Calculated properties

MgAl2HfO6 (space group P4/mmm)
functional: r2SCAN meta-GGA
crystal density: 6.235 g/cc
mean nearest-neighbour distance: 1.944 angstrom
unit cell dimension a: 3.589 angstrom
cell length c: 7.294 angstrom
average nearest-neighbor distance at the 12-coordinate Mg site: 2.649 angstrom

Cs2NaLaF6 (space group Fm-3m)
functional: DFT (PBE)
crystal density: 4.312 g/cc
mean nearest-neighbour distance: 2.534 angstrom
unit cell dimension a: 9.414 angstrom
average nearest-neighbor distance at the 6-coordinate La site: 2.329 angstrom

ReMnAl2Pb2 (space group P-4m2)
functional: DFT (PBEsol)
crystal density: 10.35 g/cc
mean nearest-neighbour distance: 2.665 angstrom
unit cell dimension a: 4.256 angstrom
cell length c: 6.283 angstrom
average nearest-neighbor distance at the 10-coordinate Pb site: 3.017 angstrom

Hf3V2 (space group P3m1)
functional: DFT (PBEsol)
crystal density: 11.37 g/cc
mean nearest-neighbour distance: 2.784 angstrom
unit cell dimension a: 3.102 angstrom
cell length c: 22.33 angstrom
average nearest-neighbor distance at the 12-coordinate V site: 2.910 angstrom

Al4SbAs3 (space group P-43m), -3% uniaxial strain along [001]
functional: DFT (PBE)
crystal density: 3.794 g/cc
mean nearest-neighbour distance: 2.514 angstrom
minimum distance from As to its nearest neighbors: 2.498 angstrom
longest center-to-vertex distance in the As coordination polyhedron: 2.501 angstrom
average Poisson strain: 0.998 %

ScInAlN3 (space group Cm), Cm configuration, 57% heteroatomic pairs
functional: DFT (PBE)
crystal density: 4.691 g/cc
mean nearest-neighbour distance: 1.988 angstrom

ordered Sn0.75Si0.25Se2 (space group P-3m1)
functional: PBE+D3(BJ)
crystal density: 5.765 g/cc
mean nearest-neighbour distance: 2.669 angstrom
unit cell dimension a: 3.747 angstrom
cell length c: 24.07 angstrom
average nearest-neighbor distance at the 6-coordinate Si site: 2.560 angstrom

hcp Au (space group P6_3/mmc)
functional: DFT (PBEsol)
crystal density: 19.23 g/cc
unit cell dimension a: 2.867 angstrom
cell length c: 4.779 angstrom
experiment: a = 2.9, c = 4.88 Å (diffraction); Au (native gold, Fm-3m): density = 19.3 g/cm³

ReO3-type WO3
functional: DFT (PBE)
remark: doubtful
crystal density: 6.899 g/cc
experiment: WO3 (P21/c): density = 7.27 g/cm³

In4YAs3N8 (space group P3m1)
functional: DFT (PBEsol)
crystal density: 6.022 g/cc
mean nearest-neighbour distance: 2.088 angstrom
unit cell dimension a: 3.663 angstrom
cell length c: 21.00 angstrom
average nearest-neighbor distance at the 4-coordinate As site: 2.089 angstrom

LiNbO3-type MnTiO3
functional: DFT (PBEsol)
remark: not the ground state
crystal density: 4.765 g/cc
mean nearest-neighbour distance: 1.911 angstrom
unit cell dimension a: 5.148 angstrom
cell length c: 13.74 angstrom
average nearest-neighbor distance at the 6-coordinate Ti site: 1.995 angstrom
experiment: density = 4.68 g/cm³ (LiNbO3 structure (MnTiO3-II)), a = 5.205, c = 13.7 Å

6H-ZnS (space group P6_3mc), starting from P63mc structure 2
functional: DFT (PBE)
crystal density: 4.008 g/cc
mean nearest-neighbour distance: 2.357 angstrom
unit cell dimension a: 3.849 angstrom
cell length c: 18.88 angstrom
minimum distance from Zn to any other atom: 2.357 angstrom
experiment: density = 4.099 g/cm³ (6H), a = 3.82, c = 18.72 Å (6H)

PtNiCo2 (space group P4mm)
functional: DFT (PBEsol)
crystal density: 13.13 g/cc
mean nearest-neighbour distance: 2.438 angstrom
unit cell dimension a: 2.929 angstrom
cell length c: 5.476 angstrom
average nearest-neighbor distance at the 10-coordinate Co site: 2.497 angstrom

Sr6CN2S (space group P4/mmm)
functional: DFT (PBEsol)
crystal density: 4.044 g/cc
mean nearest-neighbour distance: 2.676 angstrom
unit cell dimension a: 4.950 angstrom
cell length c: 10.02 angstrom
average nearest-neighbor distance at the 12-coordinate S site: 3.645 angstrom

Heusler FeCo2Si
functional: DFT (PBEsol)
crystal density: 7.859 g/cc
mean nearest-neighbour distance: 2.401 angstrom
unit cell dimension a: 5.546 angstrom
average nearest-neighbor distance at the 8-coordinate Fe site: 2.401 angstrom
experiment: a = 5.636 Å

PbO (space group Pmn2_1)
functional: PBE+D3(BJ)
crystal density: 9.821 g/cc
mean nearest-neighbour distance: 2.253 angstrom
unit cell dimension a: 3.533 angstrom
experiment: PbO (phase not stated): density = 9.3 g/cm³